DFT results

DFT-r2SCAN gives Cs10Ge4MoS16 (Cm) a bulk modulus B_0 of 10 GPa.
r2SCAN+U+rVV10 gives FeTa2O6 (P42/mnm) a bulk modulus B_0 of 211 GPa.
r2SCAN+rVV10 gives Li2Ba4ScOsO6F6 (I4/mmm) a bulk modulus B_0 of 112 GPa.
r2SCAN+rVV10 gives half-Heusler lithium zinc antimonide a bulk modulus B_0 of 53 GPa.
r2SCAN+U predicts that Cu3Be2O5 (Pmmm) has a bulk modulus B_0 of 187 GPa.
DFT-r2SCAN gives Co₆IrPd (Fm3̄m, cubic) a bulk modulus B_0 of 210 GPa.
DFT-PBEsol predicts that Fe2CuAl3 (P4/mmm) has a bulk modulus B_0 of 171 GPa.
DFT-r2SCAN gives Gd₃InO₆ (R3̄, rhombohedral) a bulk modulus B_0 of 147 GPa.
r2SCAN+rVV10 predicts that cubic zinc telluride has a bulk modulus B_0 of 52 GPa. In experiments on it, the bulk modulus is 51 GPa.
DFT-r2SCAN predicts that B₄CN₄ (R3̄c, rhombohedral) has a bulk modulus B_0 of 129 GPa.
DFT-r2SCAN gives cubic distrontium silicide (Fm3̄m, cubic) a bulk modulus B_0 of 31 GPa.
DFT-r2SCAN predicts that Mn4GaAlC2 (P-6m2) has a bulk modulus B_0 of 166 GPa.
DFT-r2SCAN predicts that Ti₄N₅ (I4/m, tetragonal) has a bulk modulus B_0 of 236 GPa.
r2SCAN+U+rVV10 predicts that FeTaO₄ (iron orthotantalate) (P2/c, monoclinic) has a bulk modulus B_0 of 214 GPa.
DFT-r2SCAN gives Ti₃C (P6₃/mmc, hexagonal) a bulk modulus B_0 of 128 GPa.
DFT-r2SCAN predicts that Pt₃AlO₂ (P3̄m1, trigonal) has a bulk modulus B_0 of 241 GPa.
DFT-r2SCAN gives V₃BO (Cmcm, orthorhombic) a bulk modulus B_0 of 224 GPa.
DFT-r2SCAN predicts that Co₂Pd₃Ge₃ (P6₃/mcm, hexagonal) has a bulk modulus B_0 of 157 GPa.
DFT-r2SCAN predicts that B1 chromium(III) nitride has a bulk modulus B_0 of 267 GPa. In the lab, it shows a bulk modulus of 257 GPa (powder, 300 K, synchrotron X-ray diffraction in a large-volume press).
DFT-r2SCAN predicts that LaCo₂B₂ (I4/mmm, tetragonal) has a bulk modulus B_0 of 144 GPa.
DFT-r2SCAN gives Cr2CoNi2Be20Al5 (I-4m2) a bulk modulus B_0 of 142 GPa.
DFT-r2SCAN gives VCrH₄ (P4/mmm, tetragonal) a bulk modulus B_0 of 114 GPa.
DFT-r2SCAN predicts that Sc₁₆NiGa₆Al₉ (Fm3̄m, cubic) has a bulk modulus B_0 of 84 GPa.
r2SCAN+D4 gives Bi2Sb2Se2S (R-3m) a bulk modulus B_0 of 32 GPa.